Computed values

We ran DFT-PBEsol on C1 Pb1 Si4 (space group Imm2) (remark: without LO-TO splitting) and found that its highest Γ-point phonon frequency is 643 cm-1. When Au1 Ba2 Sb1 (space group Fm-3m) is calculated with PBEsol+D3(BJ) (remark: without LO-TO splitting), the highest Γ-point phonon frequency is 113 cm-1. When ordered Ba0.25Sr0.75NiSi (space group I4mm) (external pressure of 4 GPa) is calculated with DFT-r2SCAN (remark: without LO-TO splitting), the highest Γ-point phonon frequency is 342 cm-1. We ran DFT-r2SCAN on C1 Ge13 (space group I-4m2) (remark: without LO-TO splitting) and found that its highest Γ-point phonon frequency is 471 cm-1. When Cd3 S4 Sn1 (space group P4/mmm) is calculated with HISS (remark: without LO-TO splitting), the highest Γ-point phonon frequency is 271 cm-1. When ordered SrMg0.5Zn0.5 (space group P4/mmm) ([100], [001] shear strain component = +3.38%) is calculated with PET-OMat-S (machine-learned potential) (remark: without LO-TO splitting), the highest Γ-point phonon frequency is 164 cm-1. When B2 TiRu (-3% strain applied along the [111] axis) is calculated with DFT-HSE06 (remark: without LO-TO splitting), the highest Γ-point phonon frequency is 255 cm-1. We ran DFT-PBEsol on ordered Rb0.5K1.5N2F (space group Cm) (external pressure of 10 GPa) (remark: without LO-TO splitting) and found that its highest Γ-point phonon frequency is 1938 cm-1. We ran DFT-PBEsol on F6 Li1 Sr1 Zn1 (space group P312) (remark: without LO-TO splitting) and found that its highest Γ-point phonon frequency is 450 cm-1. Measurements on unstrained ZnGeAs2 (I-42d) find a highest zone-centre phonon of 276 cm⁻¹ (room-temperature micro-Raman). When chalcopyrite ZnGeAs2 (-2% strain applied along the [100] axis) is calculated with DFT-HSE06 (remark: without LO-TO splitting), the highest Γ-point phonon frequency is 280 cm-1. Measurements on unstrained PbO2 (P42/mnm) find a highest zone-centre phonon of 653 cm⁻¹ (Raman). We ran DFT (LDA) on β-PbO2 (space group P42/mnm) (-0.75% uniaxial strain along [100]) (remark: without LO-TO splitting) and found that its highest Γ-point phonon frequency is 669 cm-1. We ran DFT-PBEsol on ordered CsCd0.5Hg0.5Sb (space group P-6m2) (remark: without LO-TO splitting) and found that its highest Γ-point phonon frequency is 158 cm-1. We ran DFT-PBEsol on Ag4 Al1 (space group Immm) (remark: without LO-TO splitting) and found that its highest Γ-point phonon frequency is 216 cm-1. We ran MACE-MPA-0 (machine-learned potential) on In2 La2 N7 Sc3 (space group R3m) (remark: without LO-TO splitting) and found that its highest Γ-point phonon frequency is 556 cm-1. When ordered Mo0.75W0.25O3 (space group P1) is calculated with DFT-r2SCAN (remark: without LO-TO splitting), the highest Γ-point phonon frequency is 1038 cm-1. When Si1 Ta2 (space group I4/mcm) (+2.4% isotropic strain within the (110) plane) is calculated with DFT-HSE06 (remark: without LO-TO splitting), the highest Γ-point phonon frequency is 425 cm-1. When CaGe2O5 (space group P-1) (-2% biaxial strain in the (100) plane) is calculated with rigid-ion Morse (force field) (remark: without LO-TO splitting), the highest Γ-point phonon frequency is 975 cm-1. We ran DFT-r2SCAN on In2Ga2N3As (space group Pmm2) (+1.2% biaxial strain in the (010) plane) (remark: without LO-TO splitting) and found that its highest Γ-point phonon frequency is 551 cm-1. We ran DFT-r2SCAN on Au1 Pd5 (space group P4/mmm) (remark: without LO-TO splitting) and found that its highest Γ-point phonon frequency is 210 cm-1. When Be4CdTe5 (space group I-4m2) (+1.6% uniaxial strain along [001], other dimensions held) is calculated with PET-OMat-S (machine-learned potential) (remark: without LO-TO splitting), the highest Γ-point phonon frequency is 498 cm-1. When Ga4 O4 Si1 (space group I-4) is calculated with GFN1-xTB (tight binding) (remark: without LO-TO splitting), the highest Γ-point phonon frequency is 519 cm-1. We ran optPBE-vdW on In1 Sn1 (space group P4/mmm) (remark: without LO-TO splitting) and found that its highest Γ-point phonon frequency is 82 cm-1. We ran DFT-PBEsol on Ag1 Li2 Sn1 (space group F-43m) (remark: without LO-TO splitting) and found that its highest Γ-point phonon frequency is 341 cm-1. We ran DFT-r2SCAN on Ge1 Mo1 N4 Na2 (space group I-4) (remark: without LO-TO splitting) and found that its highest Γ-point phonon frequency is 974 cm-1.